Calculated properties

Task: estimate the HSE06@PBE result for monoclinic SnSi₅Ge₆ (space group Pm) (-0.8% uniaxial deformation along [100]).
Answer: calculated electronic band gap 0.78 eV

Task: estimate the LAK result for tetragonal Fe₅B₂P (space group I4/mcm) (biaxial ε∥ = +4.5%, (001) plane).
Answer: magnetic moment 1.48 μB/atom
In the lab, unstrained Fe5B2P (tetragonal Cr5B3 type, I4/mcm) shows a saturation moment per atom of 1 μB (ceramic, 5 K, SQUID magnetometry).